| Crystal | Symmetry | Theory | Remark | Calculated bandgap [eV] | measured |
|---|---|---|---|---|---|
| Ba₃Ga₃NbSi₂O₁₄ | P321, No. 150 | r²SCAN | - | 4.09 | - |
| Mg₂Te₃O₈ | C2/c, No. 15 | HSE | - | 4.77 | - |
| Li2CuW2O8 | P-1 | HSE | - | 3.71 | - |
| Ag₂CuTaTe₄ | P4̄2m, No. 111 | an optimally tuned hybrid with spin-orbit coupling | - | 1.87 | - |
| orthorhombic carnegieite NaAlSiO₄ | - | HSE | - | 6.59 | - |
| Ca4IrO6 | R-3c | r²SCAN | without spin-orbit coupling | 0.00 | - |
| Ca₃Pd₂₀Ge₆ | Fm3̄m, No. 225 | r²SCAN | - | 0.00 | - |
| Zn₃BeTe₄ | P4̄3m, No. 215 | HSE | - | 2.73 | - |
| Y₄Ni₂Zn₃ | P2/m, No. 10 | r²SCAN | - | 0.00 | - |
| Zn2TiO4 | P4322 | HSE | - | 4.16 | Zn2TiO4 (cubic inverse spinel, Fd-3m): optical gap = 3.56 eV (direct Tauc plot, phase assigned within multiphase powder, diffuse reflectance Tauc plot) |
| ScCdIn2 | P4/mmm | r2SCAN+rVV10 | - | 0.00 | - |
| PtAs₂ | C2/c, No. 15 | HSE | - | 1.20 | PtAs2 (Pa-3): band gap = 0.8 eV (polycrystal, thermal gap, approximate, sintered sample, from 700-1000 K data, resistivity vs temperature) |
| PbGa4O7 | Pmn21 | DD-r2SCANH with spin-orbit coupling | - | 5.57 | - |
| Ag2Nb3TeS6 | Amm2 | r²SCAN | - | 0.00 | - |
| SiSe | Fm3̄m, No. 225 | HSE | - | 0.00 | - |
| Ca₅Al₂Si₃O₁₄ | C2/c, No. 15 | HSE | - | 6.59 | - |
| Y(NO₃)₃ | P2₁/c, No. 14 | an optimally tuned hybrid with spin-orbit coupling | - | 7.59 | - |
| Cs₂AgAlF₆ | Fm3̄m, No. 225 | DD-r2SCANH with spin-orbit coupling | - | 8.54 | - |
| Pb3O4 | Pbam | GW (G0W0@r2SCAN) | - | 2.22 | Pb3O4 (red lead, P42/mbc): band gap = 2.14 eV |
| Ca₃Al₃N₅ | P1̄, No. 2 | GW (G0W0@HSE06) | - | 4.52 | - |
| BaAg₂O₂ | P3̄m1, No. 164 | HSE | - | 1.19 | - |
| CaAg2Se2 | P-3m1 | r²SCAN | - | 1.04 | - |
| hR24-WB₃ | - | r²SCAN | - | 0.00 | - |
| BaCaVO(PO4)2 | P21/c | r2SCAN+U | - | 2.30 | - |
| Rb₂NaP | P6₃/mmc, No. 194 | HSE | - | 0.90 | - |
| Sr₂TeF₂ | I4/mmm, No. 139 | DD-RSH-CAM with spin-orbit coupling | - | 3.85 | - |
| Bi4O7 | P-1 | HSE | - | 2.18 | band gap = 1.89 eV (optical gap quoted from earlier work) |
| Cs₂As₃ | Fmmm, No. 69 | DD-r2SCANH with spin-orbit coupling | - | 1.44 | - |
| delta-Y₂S₃ | P2₁/m, No. 11 | HSE | - | 2.35 | band gap = 2.58 eV (monoclinic) |
| Ca2H3Br | P-3m1 | HSE | - | 2.54 | - |
| AcN | P6₃mc, No. 186 | HSE | - | 0.85 | - |
| BaZrN2 | P4/nmm | HSE | - | 2.07 | band gap = 1.97 eV (polycrystal, optical absorption edge) |